DFT results

Gd₂TiN₃ (space group Immm) (-2% biaxial strain in the (100) plane) was studied in DFT-PBEsol, where its net moment equals 2.30 μB/atom.

B2 NiAl was studied in MEAM (force field), where its volume equals 11.9 Å³/atom. When it is measured, the volume is 11.96 Å³/atom (diffraction).

ZrTaSi₂ (space group Pmm2) was studied in PET-OMAD-S (machine-learned potential) (remark: doubtful: it relaxed to a cell whose proportions differ from the given one's by over 8%; without LO-TO splitting), where its top optical phonon equals 410 cm-1.

Within LAK, MoSiC₂ (space group P4̄m2) is found to have an energy of formation of 0.42 eV/atom.

Within PET-MAD-S 1.6 (machine-learned potential), Mg₂ZnO₃ (space group P3̄m1) (+1% biaxial strain in the (11-20) plane) is found to have an energy relative to the unstrained cell of 2.169 meV/atom and a mean in-plane stress, positive in tension of 3.564 GPa.

Within DFT-PBE, ScGaAl₂N₄ (space group Cm) (at 2.5 GPa) is found to have a longest distance from Al to its first shell of neighbours of 1.969 Å and a change in volume of -1.434 %.

Within HSE06@PBE, chalcopyrite MgSiP₂ (space group I4̄2d) is found to have a calculated smallest direct gap of 2.031 eV. Measurements on it find a band gap of 2.03 eV (chalcopyrite, 298 K, pseudodirect, E perpendicular to c, photoconductivity).

Within MACE-MPA-0 (machine-learned potential), TiZn₃ (space group Pm3̄m) (on the lattice of VZn3) is found to have a longitudinal speed of sound in a polycrystal of 5.923 km/s, a transverse speed of sound in a polycrystal of 3.130 km/s and an elastic Debye temperature of 431.7 K.

Within DFT-r2SCAN, SrMoO₂S (space group P4/mmm) is found to have a density of states within about 0.2 eV of the Fermi level of 0.480 states/eV per atom.

Within DFT-PBE, ReAl6 (space group Cmcm) (+0.8% uniaxial strain along [100]) is found to have a volume of 16.5 Å³/atom.

Within MACE-MPA-0 (machine-learned potential), Ca₆SiGeN₂ (space group Fm3̄m) is found to have a shear modulus (Hill average) of 31.11 GPa, a Young's modulus (Hill average) of 76.31 GPa, an elastic constant C11 of 75.12 GPa, an elastic constant C12 of 32.13 GPa, an elastic constant C44 of 39.86 GPa and a Poisson's ratio (Hill average) of 0.226.

AuCuSn₂ (space group P3̄1m) was studied in PET-OMat-S (machine-learned potential), where its energy of formation equals -0.12 eV/atom.

Within DFT-PBE, Pt₃Pd₃Sb₂ (space group I4̄m2) (remark: doubtful: it includes the strain energy of another functional's geometry) is found to have an energy of formation of -0.22 eV/atom.

ZrTiN₂ (space group R3̄m) was studied in DFT-r2SCAN, where its density of states within about 0.2 eV of the Fermi level equals 0.393 states/eV per atom, its mean Fermi velocity equals 6.746 10⁵ m/s and its energy relative to the C2/m structure equals -4.19 meV/atom.

Within rev-vdW-DF2, WTiSeTe3 (space group P3m1) (at 1 GPa) is found to have a lowest optical phonon at the zone centre (negative if imaginary) of 25.40 cm⁻¹.

FeB-type HfSi (+1.5% shear strain between [010] and [100]) was studied in DFT (LDA), where its density of states within about 0.2 eV of the Fermi level equals 0.221 states/eV per atom, its energy relative to the unstrained cell equals 1.893 meV/atom and its shear stress equals 2.476 GPa.